Calculated properties

Crystal; Space group; System; Theory; Remark; Calculated band gap [eV]; expt.
BiSbSe2Te; R3m; -; SCAN; -; 0.4; BiSbSe2Te (phase not stated): band gap 0.3 eV (single crystal, approximate, bulk gap of topological insulator)
ordered Hf₀.₅Zr₀.₅Se₂; C2/m; nanosheet, thickness of 2 layers; HSE06; -; 1.0; -
ordered In₀.₅Al₀.₅As₀.₅Sb₀.₅; Pmn2₁; -; LDA; -; 0.5; -
lead dibromide (PbBr₂); -; nanosheet; HSE06; -; 3.7; -
Mg3ZnSe2S2; P4/mmm; -; GGA-PBE; -; 0.0; -
ordered CdS₀.₅Se₀.₅; P3m1; -; optB86b-vdW; -; 0.7; -
ZrSc₂BaO₆; Pmc2₁; -; r²SCAN; -; 3.8; -
SnHfO₄; Cmmm; -; PBE0@PBE; -; 4.6; -
ordered Sn₀.₅Si₀.₅O₂; Pmn2₁; -; HSE06; -; 3.6; -
PtZrSe₄; -; nanosheet; PBE0@PBE; -; 2.1; -
CrMo₃N₄; P-3m1; -; r²SCAN; doubtful; 0.0; -
WO3; P4/nmm; -; GGA-PBE; -; 0.6; WO3 (monoclinic): band gap 2.6 eV (approximate value)
tripotassium phosphide (K₃P); P6₃/mmc; (0001) face, d_slab = 20.3 Å; HSE06; -; 0.7; -
GaScMgC₂; P-4m2; -; HSEsol; -; 1.2; -
Hg₂CdTe₃; -; (010) surface slab, slab thickness ca. 14 Å, Miller indices {110} referred to the underlying cubic lattice; HSE06; -; 1.3; -
KO₃Br; R3m; -; r²SCAN; -; 4.2; -
GaSe; P-6m2; sheet, 3 layers; LDA; -; 1.0; GaSe (trilayer, P-6m2): band gap 2.3 eV (few layers, film, 3 layers, scanning tunnelling spectroscopy)
Al₂ScB₅N₈; Cm; -; HSE06; -; 3.7; -
CdZn₂Mg₃O₆(10-10); P31m; d_slab = 14.9 Å; r²SCAN; -; 2.1; -
indium(II) selenide (InSe); R3m; -; r2SCAN+rVV10; -; 0.7; band gap 1.26 eV (γ, single crystal, 300 K, direct)
ordered Cd₀.₅Zn₀.₅Se(11-20); R3m; d_slab = 4.1 Å; GGA-PBEsol; -; 2.1; bulk Cd0.5Zn0.5Se (alloy, F-43m): band gap 2.1 eV (experimental value quoted from Adachi's 2009 compilation)
ordered LiTa₀.₅Nb₀.₅O₃; R3; -; HSE06; -; 4.9; -
SnCSi₂₂; Amm2; -; r²SCAN; -; 0.5; -
pyrite-type tin(IV) oxide(001); Pa-3; d_slab = 7.7 Å; PBE+D3; -; 0.5; bulk SnO2 (P42/mnm): band gap 3.6 eV (0 K)